Q: What does PBE give for YScO3 [P2/m] (-0.5% biaxial strain in the (001) plane)?
A: The theoretical band gap is 3.54 eV.
As measured, YScO3 (amorphous) has a band gap of 6.0 eV (film).

Q: What does PBE give for cubic Mg2SiO4 (magnesium orthosilicate) [Fd-3m]?
A: The density is 3.463 g/cm³, the mean distance to the nearest neighbour is 1.796 Å, the lattice constant a is 8.142 Å and the mean distance from the Si site to its 4 nearest neighbours is 1.681 Å.
In experiments on it, the density is 3548 kg/m³ (ringwoodite (γ spinel), 290 K, high-pressure phase, value at zero pressure) and a = 8.076 Å (γ (spinel), 300 K, X-ray diffraction).

Q: What does MACE-MPA-0 (machine-learned potential) give for B2 MgSc [Pm-3m]?
A: The bulk modulus is 50 GPa.

Q: What does MEAM (force field) give for hcp Mn [P63/mmc] (at 6 GPa)?
A: The volume is 12.0 Å³ per atom.
As measured, Mn (I-43m) at ambient pressure has a volume of 12.20 Å³/atom (diffraction).

Q: What does PET-MAD-S 1.6 (machine-learned potential) give for rhombohedral HfZr2WI12 [R-3m]?
A: The formation energy is -0.64 eV per atom.

Task: estimate the PBE+U result for CaLaCr2O6 [Pc].
Answer: largest spin moment on one atom 2.860 μB

Task: estimate the PBE0@PBE result for Si [I-43m] (at 1 GPa).
Answer: theoretical band gap 2.49 eV
In the lab, Si (diamond structure, Fd-3m) at ambient pressure shows a band gap of 1.1 eV (0 K).

Task: estimate the rSCAN result for CaCu2S2 [I4/mmm].
Answer: volume 16.7 Å³ per atom

Q: What does PET-OMat-S (machine-learned potential) give for rhombohedral LuScO3 (lutetium scandate) [R3m] (under uniaxial strain of +1.5% in the [0001] direction)?
A: The volume is 13.3 Å³ per atom.

Q: What does PBE give for a sheet of HfSnSe2Te2 (-1.5% biaxial strain in its plane) (remark: doubtful)?
A: The energy relative to the unstrained cell is 4.448 meV/atom.

Task: estimate the LDA result for fcc copper.
Answer: bulk modulus 200 GPa
Experiment gives it a bulk modulus of 139 GPa (single crystal, from elastic constants).

Q: What does EAM (force field) give for orthorhombic FeCo2Ni4Au [Pmm2] (under biaxial strain of +2% in the (100) plane, other dimensions fixed)?
A: The energy relative to the unstrained cell is 9.026 meV/atom and the mean in-plane stress, positive in tension is 5.777 GPa.